Crystal, Symmetry, Case, Method, Remark, Result, measured
tetragonal B2CoFe, I-4m2, -, AM05, -, total magnetic moment per atom 0.38 Bohr magnetons per atom, -
orthorhombic BaLi4MgSi2, Pmm2, "under biaxial strain of -3.6% in the (100) plane, other dimensions fixed", DFT (PBEsol), -, average nearest-neighbor distance 2.656 Å; d_min(Mg–first shell) 2.875 Å; longest Mg bond length in the first coordination shell 3.280 Å, -
SiC, P-6m2, -1% uniaxial strain along [1-100], rev-vdW-DF2, -, volume 13.7 A^3/atom, "unstrained SiC (24-layer polytype, R3m): volume 10.37 Å³/atom (diffraction)"
Co3PdSi4, R3, -, PET-OMat-S (machine-learned potential), without LO-TO splitting, highest-frequency Γ mode without LO–TO splitting 394 cm-1, -
YSc3GaN5, I4mm, on the lattice of YSc3InN5, B3LYP, -, calculated band-gap energy 1.77 eV, -
tetragonal GeO4Zr, I-4m2, -, DFT (PBEsol), -, B0 184 GPa, GeO4Zr (I41/a): bulk modulus 238 GPa (high-pressure angle-dispersive powder X-ray diffraction)
Ca5Ni9As7, P-6, -, DFT (PBE), -, a 10.17 Å; c lattice constant 3.958 Å, -
orthorhombic NbO6Ti2, C222, -, MACE-MPA-0 (machine-learned potential), without LO-TO splitting, highest-frequency Γ mode without LO–TO splitting 725 cm-1, -
ordered Ge0.5Sn0.5SSe, -, "atomically thin sheet, strained -1.2% along both in-plane axes", PET-OMAD-S (machine-learned potential), -, lowest ω_opt(Γ) (< 0 if imaginary) 74.12 cm-1, -
rhombohedral Cd2Pb2Se5Sn, R3m, -, PET-OMAD-S (machine-learned potential), without LO-TO splitting, highest-frequency Γ mode without LO–TO splitting 155 cm-1, -
orthorhombic Hf2MoO8V, Cmm2, -, MACE-MPA-0 (machine-learned potential), -, B0 192 GPa, -
tetragonal ordered Mg0.5Zn0.5Te, P-4m2, ε_biax = +2.4% in the (110) plane, HSE06@PBE, -, calculated band-gap energy 2.08 eV, -
rhombohedral MgSb2Sn, R3m, -, LDA+SOC, -, volume 33.5 A^3/atom, -
SbScSeTe2, -, "atomically thin sheet, strained +4% along both in-plane axes", DFT (PBEsol), doubtful, electron affinity 4.45 eV, -
tetragonal MoRu2Ti, P4/mmm, -, r2SCAN+SOC, doubtful: it includes the strain energy of another functional's geometry, E_form -0.31 eV per atom, -
trigonal Co3Si5Zn, P3m1, ε_biax = +3.6% in the (0001) plane, DFT (PBE), doubtful, density of electronic states g(E) within roughly 0.2 eV on either side of the Fermi level 0.548 states/eV per atom; ΔE vs. the undeformed cell 23.25 meV atom⁻¹, -
rhombohedral ordered RuGe0.25Si0.75, R3, -, PET-OMat-S (machine-learned potential), -, lowest ω_opt(Γ) (< 0 if imaginary) 135.8 cm-1, -
ZnGeN2, R3m, -, PBE+D3, -, B0 145 GPa, -
orthorhombic ordered Mg0.5Zn0.5O, Pmmn, ε_biax = -2% in the (010) plane, DFT-LDA, -, calculated band-gap energy 2.60 eV, Mg0.5Zn0.5O (alloy): band gap 4.5 eV (film)
orthorhombic Cd3Hg3STe5, Pmmm, -, rVV10, -, calculated band-gap energy 0.00 eV, -
monoclinic ordered SnS0.5Te0.25Se0.25, Pm, -, r2SCAN meta-GGA, -, directionally averaged hole effective mass (harmonic mean) 0.480 m0, -
cubic ordered MgSe0.75S0.25, Pm-3m, sheared by +3.6% between the [001] and [110] axes, DFT (PBE), -, ΔE vs. the undeformed cell 3.661 meV atom⁻¹; tangential stress 1.621 GPa, -
hexagonal AlGaMn4O7, P63/mmc, -, PBE+U, -, E_form -2.17 eV per atom, -
hexagonal ordered In0.5Ga0.5S, P63mc, -, DFT-LDA, -, average electron effective mass 0.14 m0, -